Crystal, Space group, Case, Theory, Remark, Result, experimental value
CoNiCu2, Imm2, +3% axial strain in the [001] direction, PBEsol, -, lattice parameter a 2.436 Å; length of lattice vector b 8.225 Å; c-axis lattice parameter 4.414 Å; D_calc 9.189 g/cm³; mean nearest-neighbor separation 2.436 Å; minimum distance from Ni to its nearest neighbors 2.436 Å, -
ordered Mo0.5W0.5O3, P4/mmm, -, r2SCAN, -, formation energy per atom -2.11 eV per atom, -
Pt4VSi3, Pm, -, PBEsol, -, volume 14.8 A^3/atom, -
ordered Si0.5Ge0.5, P21/m, biaxially strained by +1% in the (001) plane, r2SCAN, -, min. optical phonon freq. at Γ (imag. as negative) 90.38 1/cm, -
bcc Mo, -, -, revPBE, -, volume 15.9 A^3/atom, volume 15.57 Å³/atom (diffraction)
rhombohedral perovskite BiAlO3, -, -, PBE, -, volume 11.5 A^3/atom, -
In6N3P2As, P3m1, -, MACE-MPA-0 (machine-learned potential), -, bulk modulus B_0 75 GPa, -
Sr2BiNbO6, P4/mmm, -, TPSS, doubtful: it includes the strain energy of another functional's geometry, formation energy per atom -2.26 eV per atom, -